Simulation summary

## RbH2PO3S [Cm, monoclinic]
HSE06 results
crystallographic density Dx: 2.615 g cm⁻³
mean NN distance: 1.517 Å
a: 6.688 Å
cell length b: 6.397 Å
c-axis length: 6.170 Å
∠(a, c) of the conventional cell: 107.2 deg

## ordered GaSb0.5P0.5 [I-42d, tetragonal]
r2SCAN results
crystallographic density Dx: 5.027 g cm⁻³
mean NN distance: 2.446 Å
a: 5.795 Å
c-axis length: 11.49 Å
⟨d⟩ from the P site to its 4 NNs: 2.384 Å

## Sn3Se2I2 [C2/m, monoclinic]
r²SCAN+rVV10 results
crystallographic density Dx: 5.332 g cm⁻³
mean NN distance: 2.913 Å
a: 14.02 Å
cell length b: 4.295 Å
c-axis length: 8.035 Å
∠(a, c) of the conventional cell: 98.71 deg

## MnFe7 [Fm-3m]
r2SCAN results
crystallographic density Dx: 7.425 g cm⁻³
mean NN distance: 2.603 Å
a: 7.361 Å
⟨d⟩ from the Fe site to its 12 NNs: 2.603 Å

## ZnNaSb [F-43m, cubic]
r2SCAN results
crystallographic density Dx: 4.715 g cm⁻³
mean NN distance: 2.886 Å
a: 6.665 Å
⟨d⟩ from the Zn site to its 4 NNs: 2.886 Å

## ordered VMoS0.5Se3.5 [P3m1, trigonal]
r²SCAN+rVV10 results
crystallographic density Dx: 6.010 g cm⁻³
mean NN distance: 2.488 Å
a: 3.299 Å
c-axis length: 25.75 Å
⟨d⟩ from the V site to its 6 NNs: 2.481 Å

## Tl2Sn2S3 [C2/m]
r2SCAN results
crystallographic density Dx: 6.392 g cm⁻³
mean NN distance: 2.714 Å
a: 13.51 Å
cell length b: 4.105 Å
c-axis length: 7.008 Å
∠(a, c) of the conventional cell: 97.01 deg
experiment: Tl2Sn2S3 (monoclinic): density = 6.54 g/cm³

## W3Ru2C2N3 [P-6m2, hexagonal]
r2SCAN results
crystallographic density Dx: 13.37 g cm⁻³
mean NN distance: 2.154 Å
a: 2.892 Å
c-axis length: 14.05 Å
⟨d⟩ from the Ru site to its 6 NNs: 2.195 Å

## ordered Cd0.75Hg0.25S0.5Te0.5 [R3m, rhombohedral]
r2SCAN results
crystallographic density Dx: 5.899 g cm⁻³
mean NN distance: 2.652 Å
a: 4.399 Å
c-axis length: 43.20 Å
mean first-shell distance ⟨R⟩ for the Hg site: 2.561 Å

## NbRhSn [F-43m]
r2SCAN results
crystallographic density Dx: 8.899 g cm⁻³
mean NN distance: 2.671 Å
a: 6.169 Å
⟨d⟩ from the Nb site to its 4 NNs: 2.671 Å
experiment: density = 9.06 g/cm³ (AgAsMg type, powder, X-ray density), a = 6.132 Å (diffraction)

## HfZrSnC [P-3m1]
r2SCAN results
crystallographic density Dx: 9.397 g cm⁻³
mean NN distance: 2.489 Å
a: 3.358 Å
c-axis length: 14.49 Å
⟨d⟩ from the Hf site to its 3 NNs: 2.289 Å

## Ga4AuAgCa6 [I4/mmm, tetragonal]
PBEsol results
crystallographic density Dx: 4.851 g cm⁻³
mean NN distance: 3.110 Å
a: 5.104 Å
c-axis length: 21.66 Å
⟨d⟩ from the Ga site to its 14 NNs: 3.332 Å

## GaPrSe2 [Pm, monoclinic]
PBEsol results
crystallographic density Dx: 6.761 g cm⁻³
mean NN distance: 2.653 Å
a: 4.029 Å
cell length b: 4.172 Å
c-axis length: 5.740 Å
∠(a, c) of the conventional cell: 110.3 deg

## ordered BiSeI0.25Br0.75 [Cm, monoclinic]
r²SCAN+D3(BJ) results
crystallographic density Dx: 6.337 g cm⁻³
mean NN distance: 2.907 Å
a: 12.98 Å
cell length b: 8.317 Å
c-axis length: 9.751 Å
∠(a, c) of the conventional cell: 130.9 deg

## CaLa2SnO6 [R3]
PBEsol results
crystallographic density Dx: 6.128 g cm⁻³
mean NN distance: 2.153 Å
a: 5.878 Å
c-axis length: 14.47 Å
⟨d⟩ from the La site to its 6 NNs: 2.480 Å

## Al3Ga2InAs6 [P3m1, trigonal]
r2SCAN results
crystallographic density Dx: 4.577 g cm⁻³
mean NN distance: 2.473 Å
a: 4.049 Å
c-axis length: 20.05 Å
⟨d⟩ from the As site to its 4 NNs: 2.490 Å

## Cu6AlRh [P4/mmm, tetragonal]
r2SCAN results
crystallographic density Dx: 8.775 g cm⁻³
mean NN distance: 2.538 Å
a: 3.742 Å
c-axis length: 6.907 Å
⟨d⟩ from the Al site to its 12 NNs: 2.569 Å

## MoTiN2 [I41/amd, tetragonal]
r2SCAN results
crystallographic density Dx: 7.298 g cm⁻³
mean NN distance: 2.101 Å
a: 4.287 Å
c-axis length: 8.511 Å
⟨d⟩ from the Mo site to its 6 NNs: 2.152 Å

## NbWRuC [P-6m2]
r2SCAN results
crystallographic density Dx: 12.14 g cm⁻³
mean NN distance: 2.286 Å
a: 3.024 Å
c-axis length: 13.46 Å
⟨d⟩ from the Nb site to its 3 NNs: 2.163 Å

## NbTa2K3O9 [P-3m1, trigonal]
r2SCAN results
crystallographic density Dx: 6.229 g cm⁻³
mean NN distance: 2.160 Å
a: 5.646 Å
c-axis length: 6.915 Å
⟨d⟩ from the Nb site to its 6 NNs: 1.998 Å

## Al2SSe2 [I41md]
r²SCAN+D3(BJ) results
crystallographic density Dx: 3.042 g cm⁻³
mean NN distance: 2.283 Å
a: 6.934 Å
c-axis length: 11.08 Å
minimum distance from Al to any other atom: 2.204 Å

## CaAgAs [F-43m]
r2SCAN results
crystallographic density Dx: 5.312 g cm⁻³
mean NN distance: 2.828 Å
a: 6.532 Å
⟨d⟩ from the As site to its 4 NNs: 2.828 Å

## ordered Ba2Zn0.5Cd0.5As2 [Cm, monoclinic]
PBEsol results
crystallographic density Dx: 5.575 g cm⁻³
mean NN distance: 2.882 Å
a: 17.00 Å
cell length b: 4.494 Å
c-axis length: 8.007 Å
∠(a, c) of the conventional cell: 91.44 deg

## ordered GaSb0.4As0.6 [Cm, monoclinic]
r2SCAN results
crystallographic density Dx: 5.411 g cm⁻³
mean NN distance: 2.491 Å
a: 13.73 Å
cell length b: 4.146 Å
c-axis length: 10.13 Å
∠(a, c) of the conventional cell: 119.6 deg